Crystal, Symmetry, Case, Theory, Remark, Result, experiment
Hg1 Tl1 (1 1 0), "Pm-3m, #221", 10.6 Å slab, SG4, -, specific surface energy 0.30 J/m², -
Cl1 H1 O1 Th1, "R-3m, #166", -, r2SCAN+D3(BJ), -, length of lattice vector a 3.915 Å; lattice constant c 30.32 Å, -
Cd1 Mg2 O3 (0 1 0), "Cc, #9", 5.0 Å slab, hybrid DFT (HSE06), -, specific surface energy 1.15 J/m², -
Al1 As1 B2 P1 Sb1, "Cm, #8", -, DFT-LDA, doubtful: it includes the strain energy of another functional's geometry, E_f 0.07 eV atom⁻¹, -
Cd1 Cs1 Gd1 Se3, "Cmcm, #63", "neutral Cd vacancy defect (Vac_Cd), 36 atoms/cell", DFT (r2SCAN), "doubtful: the run may have ended in a false, metastable or unconverged electronic or spin state", cell spin magnetic moment 44 μ_B, -
ordered Hf0.5Ti1.5CN (11-20), "R3m, #160", 4.6 Å slab, DFT (PBEsol), -, specific surface energy 3.54 J/m², -
Ba1 Li1 P1, "P-6m2, #187", "neutral P vacancy defect (Vac_P), 54 atoms per supercell, pure elements as reference", PET-OMat-S (machine-learned potential), -, formation enthalpy 3.00 eV, -
Al1 Cu2 Ti1, "Fm-3m, #225", -, DFT (r2SCAN), -, volume 13.4 Å³/atom, volume = 13.66 Å³/atom (diffraction)
Ag2 Cs2 S4 Ti1, "P42/mcm, #132", "Sb at the Ti position (Sb_Ti), 1 out of 4", SCAN+rVV10, -, calculated largest spacing between adjacent energy levels near the Fermi level 0.842 eV; calculated HOMO-LUMO gap 0.325 eV, undoped Ag2 Cs2 S4 Ti1 (P42/mcm): band gap = 2.44 eV (optical absorption)
Ga2 Sb1 Zr5, "Fmmm, #69", "neutral Ga antisite on the Zr site (Ga_Zr) (11-fold site), 32 atoms per supercell, pure elements as reference", r2SCAN+SOC, doubtful: it includes the strain energy of another functional's geometry, formation enthalpy 1.12 eV, -
Al2 Pd1 Zr2, "P4/mbm, #127", -, hybrid DFT (HSE06), doubtful: it includes the strain energy of another functional's geometry, E_f -0.75 eV atom⁻¹, -
Hf1 N6 Ta3, "P21/m, #11", "neutral Ta vacancy defect (Vac_Ta) (site 1 of 3), 40 atoms/cell", r2SCAN+SOC, -, N(E) within ~0.4 eV of EF 0.173 states/eV per atom, -
HgZnSe2, I-42d, -, DFT (PBEsol), -, B0 58 GPa, -
MgIn2HfO6, R3, "neutral Mg vacancy, 40-atom cell, from the pure elements", DFT (PBEsol), -, formation enthalpy 9.25 eV, -
Bi1 Cu1 S2 (1 0 0), "Fdd2, #43", 9.5 Å slab, DFT (PBEsol), -, specific surface energy 0.27 J/m², -
hexagonal WSi2, P6222, "S substituting for Si, 16.7% S", DFT (r2SCAN), -, length of lattice vector a 4.591 Å; lattice constant c 6.693 Å; average distance from the dopant site to its 10 nearest neighbors 2.660 Å; atomic volume change ΔΩ/Ω0 2.631 %, -
Cu1 Si1 Sm1, "P63/mmc, #194", "As at the Si position (As_Si), 1 out of 8", DFT (PBEsol), -, substitution energy -1.19 eV, -
TlAu3O6, C2/m, -, HSE06+D3, -, length of lattice vector a 10.62 Å; lattice parameter b 6.703 Å; lattice constant c 4.104 Å; mass density 10.39 g/cm³; average nearest-neighbor distance ⟨dNN⟩ 2.000 Å; conventional unit-cell parameter β 102.9 degrees, -
O4 Ti2 V1 (1 0 0), "Fdd2, #43", 4.7 Å slab, hybrid DFT (HSE06), doubtful, EA 3.24 eV, -
B2 C1 Ni2 Sc1 (1 0 0), "I4/mmm, #139", 5.0 Å slab, SevenNet-0 (machine-learned potential), -, specific surface energy 1.73 J/m², -
As1 Ga3 N1 P1 (1 0 0), "Imm2, #44", 5.5 Å slab, hybrid DFT (HSE06), -, ionisation energy 5.05 eV, -
Pd2 Pt1 Te6 (11-20), "R-3, #148", 10.5 Å slab, DFT-LDA, doubtful: it includes the strain energy of another functional's geometry, specific surface energy 0.88 J/m², -
As2 Ga2 In5 P5, "Imm2, #44", -, DFT (r2SCAN), -, length of lattice vector a 4.112 Å; lattice parameter b 4.120 Å; lattice constant c 41.06 Å, -
Cu9Sn2Sb, C2/m, "Zn substituting for Cu (site 1 of 4), 1 in 36", hybrid DFT (HSE06), -, substitution energy 0.29 eV, -
Al1 Co2 Zr2 (0 1 0), "Immm, #71", 10.4 Å slab, hybrid DFT (HSE06), doubtful: it includes the strain energy of another functional's geometry, specific surface energy 2.16 J/m², -
HfCo4Ag, F-43m, "neutral Ag-on-Hf antisite, 24-atom cell", hybrid DFT (HSE06), "doubtful: the run may have ended in a false, metastable or unconverged electronic or spin state", N(E) within ~0.4 eV of EF 0.434 states/eV per atom; spin polarization P close to the Fermi level -25.07 %; cell spin magnetic moment 28.75 μ_B; maximum local spin moment 2.063 μ_B, -
Cr1 Ni1 P2 Sr1, "F222, #22", -, DFT (r2SCAN), -, N(E) within ~0.4 eV of EF 0.607 states/eV per atom, -
L12 TiIr3, "Pm-3m, #221", "In at the Ir position (In_Ir), 1 out of 24", DFT (r2SCAN), -, N(E) within ~0.4 eV of EF 0.639 states/eV per atom, -
Ba4TeSe3, Im-3m, -, PET-OMAD-S (machine-learned potential), -, θD from the mean sound velocity 190.3 K, -
MoP2, Cmc21, -, MN15-L, -, N(E) within ~0.4 eV of EF 0.161 states/eV per atom, -
ordered ReSe0.5Te1.5, "P-1, #2", -, rVV10, -, volume 25.6 Å³/atom, -
La1 Pd4 Se2, "P42/mnm, #136", "Ba at the La position (Ba_La), 1 out of 4", DFT (r2SCAN), -, N(E) within ~0.4 eV of EF 0.494 states/eV per atom, -